We ran DFT-LDA on Fe2WCSn in P4/mmm (remark: doubtful: it includes the strain energy of another functional's geometry) and found that its energy of formation is 0.16 eV per atom.
We ran rev-vdW-DF2 on eriochalcite (H4CuO2Cl2) (P = 7.5 GPa) (remark: doubtful: the gap is so narrow that the bands may be inverted) and found that its mean electron mass is 1.29 electron masses.
When thortveitite-type In2Ge2O7 in #12 (applied [001]–[010] shear of +4.5%) is calculated with r2SCAN-L, the hole mass (harmonic mean over directions) is 1.276 m_e, the energy relative to the unstrained cell is 5.330 meV/atom and the shear stress is 2.936 GPa.
We ran GGA-PBEsol on RbTiBr3 in #194 ((11-20)-plane biaxial strain: -2.4%, cell clamped out of plane) and found that its density of states within about 0.2 eV of the Fermi level is 0.454 states/eV per atom, its largest spin moment on one atom is 0.992 μB, its energy relative to the unstrained cell is 6.224 meV/atom and its mean in-plane stress, positive in tension is -1.452 GPa.
We ran DFT-LDA on LaY2Al3O9 in #8 (remark: doubtful: it includes the strain energy of another functional's geometry) and found that its energy of formation is -3.43 eV per atom.
We ran TASK on CoRu7 in Fm-3m (on the lattice of CoNi7) and found that its net moment is 0.00 μB per atom.
When Ta2W3Ti2 in #166 is calculated with SCAN+rVV10, the density of states within about 0.2 eV of the Fermi level is 1.090 states/eV per atom.
When Ir4Au5Ni in #123 is calculated with r²SCAN, the density is 19.37 g/cm³, the mean distance to the nearest neighbour is 2.763 Å, the lattice constant a is 2.806 Å and the mean distance from the Au site to its 12 nearest neighbours is 2.801 Å.
We ran PET-MAD-S 1.6+D3(BJ) (machine-learned potential) on pyrochlore Bi2Sn2O7 in Fd-3m and found that its volume is 13.5 Å³ per atom.
We ran BEEF-vdW on LiZrCoPb in #93 and found that its density of states within about 0.4 eV of the Fermi level is 0.554 states/eV per atom, its spin polarisation near the Fermi level is -28.16 % and its largest spin moment on one atom is 0.829 μB.
We ran HSE on ScCa2TaO6 in #225 and found that its theoretical smallest direct gap is 4.761 eV.
We ran GGA-PBEsol on CaAuGa in #62 (applied [001]–[100] shear of +1.8%) and found that its density of states within about 0.4 eV of the Fermi level is 0.484 states/eV per atom, its energy relative to the unstrained cell is 0.462 meV/atom and its shear stress is 0.380 GPa.
Experiment gives CoPd (alloy, Fm-3m) at ambient pressure a saturation moment per atom of 1.165 μB (magnetic induction). When CoPd in #166 (P = 9 GPa) is calculated with vdW-DF2, the net moment is 1.04 μB per atom.
When CsHgTlCl6 in #149 (+1% uniaxial deformation along [11-20]) is calculated with mBJ, the theoretical band gap is 3.27 eV.
We ran HSE on MgNi2Al in #194 and found that its volume is 13.8 Å³ per atom.
We ran GGA-PBEsol on Gd3O in #182 and found that its net moment is 5.65 μB per atom.
When Ta4RhNi in #97 (in the unit cell of Ta4RhSn) is calculated with optB86b-vdW, the density of states within about 0.2 eV of the Fermi level is 0.986 states/eV per atom.
We ran HISS on PPbF7 in P-1 (remark: doubtful) and found that its hole mass (harmonic mean over directions) is 3.847 m_e.
When Ti2PSb in #194 (-2% uniaxial deformation along [11-20]) is calculated with PBEsol+DMFT, the largest lasting moment of a d shell in the paramagnet is 0.072 μB, the largest instantaneous moment of a d shell is 1.631 μB and the mass enhancement of the quasiparticles is 1.170.
We ran OFR2 on SbGa3N2As2 in #8 (P = 3 GPa) and found that its density of states within about 0.2 eV of the Fermi level is 0.204 states/eV per atom.
When In2Ge5 in #166 is calculated with HSE (remark: doubtful: it includes the strain energy of another functional's geometry), the energy of formation is 0.37 eV per atom.
We ran PET-OMat-S (machine-learned potential) on EuCu2Si2 in I4/mmm (at 4 GPa) and found that its volume is 16.0 Å³ per atom.
We ran r²SCAN on Sn3PbO8 in Pm and found that its lattice constant a is 5.443 Å, its lattice constant b is 3.376 Å, its lattice constant c is 7.908 Å, its density is 7.902 g/cm³, its mean distance to the nearest neighbour is 2.116 Å and its β of the conventional cell is 90.04 °.
We ran MACE-MPA-0 (machine-learned potential) on HfTaFe4 in #164 and found that its elastic constant C44 is 54.61 GPa, its Poisson's ratio (Hill average) is 0.336, its longitudinal speed of sound in a polycrystal is 4.648 km/s, its transverse speed of sound in a polycrystal is 2.308 km/s and its elastic Debye temperature is 322.0 K.
We ran r2SCAN+D3(BJ) on GeCl3F3Si in C2/m (at 3 GPa) and found that its mean electron mass is 0.75 electron masses.
When Pb3Cd2S5 in #139 (-1.5% equibiaxial strain in (100)) is calculated with PET-OMat-S (machine-learned potential), the volume is 24.4 Å³ per atom.
We ran MEAM (force field) on CrMn2Fe in #225 (remark: doubtful: the cell is unstable against strain in DFT) and found that its longitudinal speed of sound in a polycrystal is 5.768 km/s, its transverse speed of sound in a polycrystal is 3.024 km/s and its elastic Debye temperature is 438.4 K.
We ran GGA-PBEsol on InAlO3 in #161 (-1% equibiaxial strain in (10-10)) and found that its theoretical band gap is 2.45 eV.
We ran SCAN on Hf2GeSiO8 in #82 (+0.5% equibiaxial strain in (001)) and found that its theoretical band gap is 5.06 eV.
We ran sX-LDA on GaAlPAs in Pmm2 (-2% biaxial strain in the (001) plane) and found that its theoretical band gap is 1.36 eV.
We ran MACE-MPA-0 (machine-learned potential) on Hf2CrAg in #123 and found that its bulk modulus is 103 GPa.
When V2GaC in P63/mmc (+1% uniaxial strain along [1-100]) is calculated with r²SCAN, the volume is 11.8 Å³ per atom.